Simulation summary

According to DFT (LDA), beta-Ti has a volume of 15.9 Å³ per atom. In the lab, it shows a volume of 17.68 Å³/atom (298 K, diffraction).